DFT-PBE run on NbSi₄Ti (Amm2), -1.5% biaxial strain in the (001) plane finished: volume = 14.4 Å³ per atom
MACE-MPA-0 (machine-learned potential) run on zirconium silicate (ZrSiO₄) (Pmma) finished: volume = 23.7 Å³ per atom [observed: ZrSiO4 (I41/amd): volume = 10.97 Å³/atom (diffraction)]
DFT-PBEsol run on OsSnO (Pmn21) finished: volume = 15.6 Å³ per atom
PBE+U run on Ag₅Al₅Gd₂ (Pmmm) finished: volume = 19.4 Å³ per atom